Computed values

Within DFT (PBE), galena (lead(II) sulfide) (Fm-3m, No. 225) is found to have an isotropic shear modulus μ (Hill approximation) of 30.40 GPa, an isotropic Young's modulus in the Voigt–Reuss–Hill (VRH) scheme of 76.61 GPa, an elastic stiffness constant C11 of 126.2 GPa, an elastic stiffness constant C12 of 16.72 GPa, an elastic stiffness constant C44 of 20.06 GPa and a ν_VRH of 0.260. Measurements on it find a shear modulus of 31.9 GPa (galena, single crystal, 298 K), a Young's modulus of 71.5 GPa (galena), a C11 of 127 GPa (rock salt, 300 K), a C12 of 29.8 GPa (300 K), a C44 of 23 GPa (300 K) and a Poisson's ratio of 0.276 (isotropic average of measured elastic constants).
Within DFT (PBE), Mg2Pb (Fm-3m) (on the lattice of Mg2Sn) is found to have an isotropic shear modulus μ (Hill approximation) of 21.68 GPa, an isotropic Young's modulus in the Voigt–Reuss–Hill (VRH) scheme of 55.66 GPa, an elastic stiffness constant C11 of 66.68 GPa, an elastic stiffness constant C12 of 30.94 GPa, an elastic stiffness constant C44 of 24.68 GPa and a ν_VRH of 0.283. Experimentally, unstrained Mg2Pb (Fm-3m) has a shear modulus of 28.3 GPa, a Young's modulus of 68.2 GPa, a C11 of 71.7 GPa, a C12 of 22.1 GPa, a C44 of 30.9 GPa and a Poisson's ratio of 0.21.
Within PET-MAD-S 1.6 (machine-learned potential), hexagonal-diamond Ge (P63/mmc) is found to have an isotropic shear modulus μ (Hill approximation) of 38.02 GPa, an isotropic Young's modulus in the Voigt–Reuss–Hill (VRH) scheme of 94.06 GPa, an elastic stiffness constant C11 of 114.7 GPa, an elastic stiffness constant C12 of 38.54 GPa, an elastic stiffness constant C13 of 22.81 GPa and an elastic stiffness constant C33 of 139.2 GPa. As measured, Ge (Fd-3m) has a shear modulus of 54.5 GPa (isotropic aggregate from single-crystal data) and a Young's modulus of 138 GPa.
Within SevenNet-l3i5 (machine-learned potential), CoCu (R-3m, No. 166) is found to have an isotropic shear modulus μ (Hill approximation) of 69.98 GPa, an isotropic Young's modulus in the Voigt–Reuss–Hill (VRH) scheme of 188.1 GPa, a ΔE relative to Cm of 46.79 meV/atom, a ν_VRH of 0.344, a longitudinal sound velocity vl (polycrystalline) of 5.763 km s⁻¹ and a transverse elastic wave velocity in the polycrystal of 2.809 km s⁻¹.
Within DFT (PBE), cubic perovskite PbSnO3 (Pm-3m) is found to have an isotropic shear modulus μ (Hill approximation) of 81.29 GPa, an isotropic Young's modulus in the Voigt–Reuss–Hill (VRH) scheme of 206.2 GPa, an elastic stiffness constant C11 of 264.6 GPa, an elastic stiffness constant C12 of 90.44 GPa and an elastic stiffness constant C44 of 77.66 GPa.
Al2CS (R-3m, No. 166) was studied in PET-MAD-S 1.6 (machine-learned potential), where its isotropic shear modulus μ (Hill approximation) equals 117.6 GPa, its isotropic Young's modulus in the Voigt–Reuss–Hill (VRH) scheme equals 276.3 GPa, its elastic stiffness constant C11 equals 338.9 GPa, its elastic stiffness constant C12 equals 39.97 GPa, its elastic stiffness constant C13 equals 34.78 GPa and its elastic stiffness constant C33 equals 378.5 GPa.
TaCo2Al (P4/mmm, No. 123) was studied in SevenNet-0 (machine-learned potential), where its isotropic shear modulus μ (Hill approximation) equals 36.84 GPa, its isotropic Young's modulus in the Voigt–Reuss–Hill (VRH) scheme equals 103.7 GPa, its elastic stiffness constant C11 equals 222.5 GPa, its elastic stiffness constant C12 equals 157.2 GPa, its elastic stiffness constant C13 equals 171.0 GPa and its elastic stiffness constant C33 equals 240.7 GPa.
ordered InP0.625As0.375 (Pm, No. 6) was studied in GFN1-xTB (tight binding), where its isotropic shear modulus μ (Hill approximation) equals 21.24 GPa and its isotropic Young's modulus in the Voigt–Reuss–Hill (VRH) scheme equals 57.22 GPa.
Within DFT (r2SCAN), wurtzite aluminum nitride (P63mc, No. 186) is found to have an isotropic shear modulus μ (Hill approximation) of 133.8 GPa, an isotropic Young's modulus in the Voigt–Reuss–Hill (VRH) scheme of 331.7 GPa, a total energy with respect to the NaCl-type structure of -165.5 meV/atom, a ν_VRH of 0.239 and an estimated Vickers hardness (empirical correlation) of 20.21 GPa. Measurements on AlN (P63mc) find a shear modulus of 130 GPa, a Young's modulus of 308 GPa (ceramic, 298 K, dense), a Poisson's ratio of 0.25 (ceramic, hot-pressed) and a Knoop hardness of 1200 kgf/mm² (ceramic, 100 g load).
NiNbSi2 (Pmmm) was studied in MACE-MPA-0 (machine-learned potential) (remark: doubtful: it relaxed to a cell whose proportions differ from the given one's by over 8%), where its isotropic shear modulus μ (Hill approximation) equals 37.95 GPa, its isotropic Young's modulus in the Voigt–Reuss–Hill (VRH) scheme equals 107.0 GPa, its ν_VRH equals 0.409, its longitudinal sound velocity vl (polycrystalline) equals 6.165 km s⁻¹, its transverse elastic wave velocity in the polycrystal equals 2.417 km s⁻¹ and its Debye temperature derived from elastic moduli equals 344.4 K.
Pb2SSe (Fd-3m) was studied in MACE-MPA-0 (machine-learned potential), where its isotropic shear modulus μ (Hill approximation) equals 22.65 GPa, its isotropic Young's modulus in the Voigt–Reuss–Hill (VRH) scheme equals 58.44 GPa, its maximum phonon frequency at Γ (simulation cell) equals 180.5 cm-1 and its total energy with respect to the R-3m-ordered phase equals -0.050 meV/atom.
Within DFT (PBEsol), Ba2ZrPbO6 (P4/mmm, No. 123) is found to have an isotropic shear modulus μ (Hill approximation) of 81.90 GPa, an isotropic Young's modulus in the Voigt–Reuss–Hill (VRH) scheme of 206.0 GPa, an elastic stiffness constant C11 of 276.1 GPa, an elastic stiffness constant C12 of 74.32 GPa and an elastic stiffness constant C13 of 75.27 GPa.